Simulation summary

| Crystal | Symmetry | Case | observed | Functional | Remark | Maximum zone-center phonon frequency (no LO-TO splitting) [cm-1] |
|---|---|---|---|---|---|---|
| Y2O3 | P63/mmc | - | Y2O3 (Ia-3): highest zone-centre phonon = 592 cm⁻¹ (powder, Raman) | LDA | without LO-TO splitting | 608 |
| Sc2SbAsO6 | R3m | -0.8% isotropic strain within the (10-10) plane | - | HSE06 | without LO-TO splitting | 776 |
| LiICl2 | R-3m | - | - | HSE03 | without LO-TO splitting | 489 |
| CsNdO2 | R-3m | - | - | SevenNet-l3i5 (machine-learned potential) | without LO-TO splitting | 416 |
| Cd3ZnSeTe3 | R3m | -0.75% biaxial strain in the (10-10) plane | - | r2SCAN | without LO-TO splitting | 215 |
| Cu3CeBi2 | P-3m1 | - | - | PBEsol | without LO-TO splitting | 155 |
| Cs2SeI4 | I4/mmm | - | - | r2SCAN+D4 | without LO-TO splitting | 138 |
| CsLuSeTe | R3m | - | - | PET-MAD-S 1.6 (machine-learned potential) | without LO-TO splitting | 159 |
| Zn2GaAl | C2/m | pressure: 8 GPa | - | PBEsol | without LO-TO splitting | 303 |
| MgRu2ZnGa2 | P-3m1 | - | - | PET-MAD-S 1.6 (machine-learned potential) | without LO-TO splitting | 333 |
| Zr2InN | R-3m | - | - | SevenNet-0 (machine-learned potential) | without LO-TO splitting | 416 |
| YFeSi | P4/nmm | - | - | HSE06 | without LO-TO splitting | 386 |
| LaRuGe2 | R-3m | - | - | HSE06 | without LO-TO splitting | 227 |
| In5Ga2N3As4 | R3m | - | - | PET-OMAD-S (machine-learned potential) | without LO-TO splitting | 556 |
| SrCaWMoO8 | I-4 | - | - | PBEsol | without LO-TO splitting | 906 |
| Ga3Al3B2Sb8 | R3m | - | - | PET-MAD-S 1.6 (machine-learned potential) | without LO-TO splitting | 574 |